Crystal & Symmetry & Case & Functional & Remark & Result & measured \\
\hline
MgZnF4 & P-421m & +1% biaxial strain in the (001) plane & PBE & - & length of lattice vector a 4.791 Å; length of lattice vector c 6.225 Å; mass density 3.851 g/cc; nearest-neighbor distance averaged over all atoms 2.027 Å; d$_{min}$(F–first shell) 2.018 Å; longest center-to-vertex distance in the F coordination polyhedron 2.078 Å & - \\
HfTa3 & Cmmm & -1.5% uniaxial strain along [001] & PBE & - & theoretical band gap E$_g$ 0.00 eV & - \\
PtSnS$_2$Se$_2$ & C2/m & - & LDA & doubtful: the gap is so narrow that the bands may be inverted & directional harmonic mean hole mass ⟨1/m$_h$*⟩⁻¹ 0.386 mₑ & - \\
TiNi (nitinol) & P4/nmm & at p = 7.5 GPa & WC & - & electronic density of states near the Fermi level (within about 0.2 eV) 1.119 states/eV per atom; mean Fermi speed 2.368 10⁵ m/s; relative enthalpy ΔH vs. the P$\bar{6}$m2 polymorph -226.5 meV per atom & - \\
Zr$_2$Ti$_3$N$_5$ & R$\bar{3}$m & - & LDA & - & length of lattice vector a 3.062 Å; length of lattice vector c 37.40 Å; mass density 6.500 g/cc; nearest-neighbor distance averaged over all atoms 2.142 Å & - \\
β-Sc$_3$LaB$_4$O$_{12}$ & - & - & PBEsol & - & volume per atom 11.0 Å3/atom & Sc3LaB4O12 (Cc): volume = 11.10 Å³/atom (diffraction) \\
TiTa5Ru6 & P2/m & at 6 GPa & r2SCAN & - & length of lattice vector a 5.374 Å; b-axis lattice constant 4.330 Å; length of lattice vector c 7.892 Å; mass density 14.17 g/cc; nearest-neighbor distance averaged over all atoms 2.624 Å; d$_{min}$(Ta–first shell) 2.609 Å & - \\
ZnCdSe$_2$ & P3m1 & - & CHGNet 0.3.0 (machine-learned potential) & - & volume per atom 26.6 Å3/atom & - \\
Co$_2$Fe & C2/m & - & PBEsol & - & electronic density of states near the Fermi level (within about 0.2 eV) 1.012 states/eV per atom; spin polarization near E$_F$ -54.40 %; largest atomic spin magnetic moment 2.464 Bohr magnetons & - \\
Ba2ZrTiO6 & P4mm & -1.5% biaxial strain in the (110) plane & PBE & - & theoretical band gap E$_g$ 1.77 eV & unstrained Ba2ZrTiO6 (alloy, Pm-3m): band gap = 3.3 eV (diffuse reflectance) \\
LaAlGe (lanthanum aluminum germanide) & I4$_1$md & +0.75% [110] uniaxial strain & PBE & - & length of lattice vector a 4.391 Å; length of lattice vector c 14.85 Å; mass density 5.532 g/cc; nearest-neighbor distance averaged over all atoms 2.756 Å; d$_{min}$(Al–first shell) 2.482 Å; longest center-to-vertex distance in the Al coordination polyhedron 2.517 Å & unstrained LaAlGe (tetragonal, ordered alpha-ThSi2 derivative, I41md): a = 4.339, c = 14.821 Å (single crystal, 300 K, powder XRD) \\
ZrTi$_2$SrO$_6$ & P4/mmm & - & MACE-MPA-0 (machine-learned potential) & - & volume per atom 11.8 Å3/atom & - \\
Co$_2$MoVSi$_2$ & Pmn2$_1$ & (001) biaxial strain, ε = +1.5% & PBEsol & - & volume per atom 12.2 Å3/atom & - \\
wurtzite GaP & P63mc & - & PW91 & - & theoretical band gap E$_g$ 1.28 eV & GaP (P63mc): band gap = 2.19 eV (nanostructure, film, 10 K, photoluminescence excitation) \\
L12 Cu$_3$Pd & Pm$\bar{3}$m & input structure: variant 2 in space group P4/mmm & PBE & doubtful & mean Fermi speed 6.314 10⁵ m/s & - \\
Zr2GeSiO8 & Cmm2 & - & PBE & - & conduction-band effective mass 0.83 mₑ & - \\
Cu$_3$CdO$_4$ & P3m1 & - & PBE & - & net magnetization 0.16 Bohr magnetons per atom & - \\
Lu3Mn2C6 & P63/m & - & PBE & - & net magnetization 0.18 Bohr magnetons per atom & - \\
NbTi$_4$N$_5$ & Immm & - & PBE & - & electronic density of states near the Fermi level (within about 0.2 eV) 0.430 states/eV per atom & - \\
HfCrC$_2$ & R$\bar{3}$m & fixed CrNbC$_2$ cell & PBE & - & nearest-neighbor distance averaged over all atoms 2.124 Å; Hf-site bond length averaged over the 6 nearest neighbours 2.238 Å & - \\
Al$_2$PSb & P3m1 & -1.5% [11$\bar{2}$0] uniaxial strain & LDA & - & softest optical mode frequency at q = 0 (negative if unstable) 63.47 1/cm & - \\
VTiO$_4$ & I$\bar{4}$m2 & (001) biaxial strain, ε = +1.2% & PBE & - & length of lattice vector a 3.817 Å; length of lattice vector c 9.405 Å; mass density 3.946 g/cc; nearest-neighbor distance averaged over all atoms 1.942 Å; d$_{min}$(O–first shell) 1.939 Å; longest center-to-vertex distance in the O coordination polyhedron 2.009 Å & - \\
AlScLu$_2$O$_6$ & R$\bar{3}$ & - & PBEsol & - & length of lattice vector a 5.434 Å; length of lattice vector c 13.13 Å; mass density 7.681 g/cc; nearest-neighbor distance averaged over all atoms 1.980 Å; d$_{min}$(O–first shell) 1.910 Å; longest center-to-vertex distance in the O coordination polyhedron 2.392 Å & - \\
Al$_2$Co & P$\bar{3}$m1 & - & EAM (force field) & doubtful: it relaxed to a cell whose proportions differ from the given one's by over 8%; without LO-TO splitting & highest-frequency Γ mode without LO–TO splitting 285 1/cm & - \\